AcLaS$_{2}$Se$_{2}$Tl$_{2}$ (space group P2/m) (+2.25% shear strain between [010] and [100]) was studied in HSE06, where its calculated direct gap E$_{g}$,dir equals 2.678 eV. Within DD-RSH-CAM, Zn2Ga3AlO8 (space group R-3m) is found to have a calculated direct gap E$_{g}$,dir of 6.604 eV. Within DD-r2SCANH, Fr$_{2}$H$_{3}$K (space group I4/mmm) is found to have a calculated direct gap E$_{g}$,dir of 4.478 eV. GeI$_{2}$Sr$_{4}$Te (space group P2/m) was studied in HISS, where its calculated direct gap E$_{g}$,dir equals 0.784 eV. Ag$_{2}$In$_{2}$S$_{3}$Se (space group C2) (+1% biaxial strain in the (001) plane) was studied in evGW0@r2SCAN, where its calculated direct gap E$_{g}$,dir equals 1.164 eV. AgCl$_{2}$Cs (space group R$\bar{3}$m) was studied in GLLB-SC, where its calculated direct gap E$_{g}$,dir equals 7.499 eV. As$_{2}$BaSb (space group C2/m) was studied in PBEsol (remark: doubtful: the gap is so narrow that the bands may be crossed or inverted), where its calculated direct gap E$_{g}$,dir equals 0.551 eV. Within PBEsol, AgGaTe$_{2}$ (space group I$\bar{4}$2d) is found to have a calculated direct gap E$_{g}$,dir of 0.278 eV. Measurements on AgGaTe2 (I-42d) find a band gap of 1.32 eV (chalcopyrite, direct). Within r²SCAN, K$_{2}$Pd$_{3}$Se$_{4}$ (space group Fmmm) is found to have a calculated direct gap E$_{g}$,dir of 1.000 eV. Within HSE06, Ge$_{2}$H$_{6}$KNa (space group Pm) is found to have a calculated direct gap E$_{g}$,dir of 2.938 eV. Within SG4, Ca$_{6}$OSi$_{2}$ (space group Fm$\bar{3}$m) (remark: doubtful: the gap is so narrow that the bands may be crossed or inverted) is found to have a calculated direct gap E$_{g}$,dir of 0.232 eV. MoSSe (space group Cm) (+0.75% biaxial strain in the (100) plane) was studied in HSE06+D3(BJ), where its calculated direct gap E$_{g}$,dir equals 1.977 eV, its E(ε) − E(0) equals 1.767 meV atom⁻¹ and its average in-plane stress (tensile positive) equals 2.111 GPa. Within HSE06, Al$_{4}$As$_{3}$Bi (space group P$\bar{4}$3m) (on the lattice of Ga4As3Bi) is found to have a calculated direct gap E$_{g}$,dir of 0.989 eV. Within evGW0@PBEsol, Cl$_{2}$Rb (space group I4/mmm) is found to have a calculated direct gap E$_{g}$,dir of 6.447 eV. Cl$_{4}$CuGa (space group I$\bar{4}$) (+1% biaxial strain in the (001) plane) was studied in MS2, where its calculated direct gap E$_{g}$,dir equals 2.304 eV. Au$_{3}$NbSe$_{2}$Te$_{2}$ (space group Cmm2) was studied in GW (G₀W₀@r2SCAN), where its calculated direct gap E$_{g}$,dir equals 1.817 eV. Within PBEsol+D3(BJ), Ba2La4SO7 (space group R3m) (+4.5% biaxial strain in the (0001) plane) is found to have a calculated direct gap E$_{g}$,dir of 3.340 eV. CsK$_{2}$RbSe$_{2}$ (space group P4mm) was studied in PBEsol, where its calculated direct gap E$_{g}$,dir equals 1.899 eV. Within LMBJ, In2GaAlP4 (space group Cm) (-3.6% biaxial strain in the (100) plane) is found to have a calculated direct gap E$_{g}$,dir of 1.896 eV. Within HSE06, CrN$_{2}$ (space group P$\bar{6}$m2) is found to have a calculated direct gap E$_{g}$,dir of 1.204 eV. Within LDA, RbBaHgSb (space group F-43m) is found to have a calculated direct gap E$_{g}$,dir of 1.061 eV. Within PBEsol, MgCd4S5 (space group R3m) (-1.2% biaxial strain in the (11-20) plane) is found to have a calculated direct gap E$_{g}$,dir of 1.250 eV. Within LDA, InSe (space group C2/m) is found to have a calculated direct gap E$_{g}$,dir of 1.114 eV. Measurements on InSe (rhombohedral, R3m) find a smallest direct gap of 1.35 eV. Within rMGGAC, BrF$_{2}$Rb (space group P6$_{3}$/mmc) is found to have a calculated direct gap E$_{g}$,dir of 3.908 eV. Within DD-r2SCANH, ordered Sc$_{0.5}$Ga$_{0.5}$N (space group C2/m) (on the lattice of ScInN2) is found to have a calculated direct gap E$_{g}$,dir of 1.811 eV. Within PBEsol, Al$_{2}$GaN$_{4}$Sc (space group Pmm2) (on the lattice of YAl2GaN4) is found to have a calculated direct gap E$_{g}$,dir of 2.585 eV. Within HSE06, Al$_{4}$As$_{7}$In$_{4}$P (space group R3m) is found to have a calculated direct gap E$_{g}$,dir of 1.313 eV and a harmonic mean of the directional hole effective masses of 0.244 m0. Cl$_{3}$Cs$_{2}$Tl (space group Immm) (+1.5% biaxial strain in the (001) plane) was studied in SCAN0, where its calculated direct gap E$_{g}$,dir equals 6.085 eV. As$_{2}$Ga$_{3}$InP$_{2}$ (space group P3m1) was studied in revTPSS, where its calculated direct gap E$_{g}$,dir equals 0.295 eV. Cu$_{2}$GeSe$_{3}$ (space group Cmc2$_{1}$) was studied in LDA (remark: doubtful: the gap is so narrow that the bands may be crossed or inverted), where its calculated direct gap E$_{g}$,dir equals 0.049 eV. When Cu2GeSe3 (Imm2) is measured, the band gap is 0.78 eV. Cu3Sc3SiSe8 (space group P-4) (-2.4% biaxial strain in the (001) plane) was studied in r²SCAN, where its calculated direct gap E$_{g}$,dir equals 1.623 eV. Within GLLB-SC, Cd$_{2}$HgTe$_{6}$Zn$_{3}$ (space group P3m1) is found to have a calculated direct gap E$_{g}$,dir of 0.829 eV.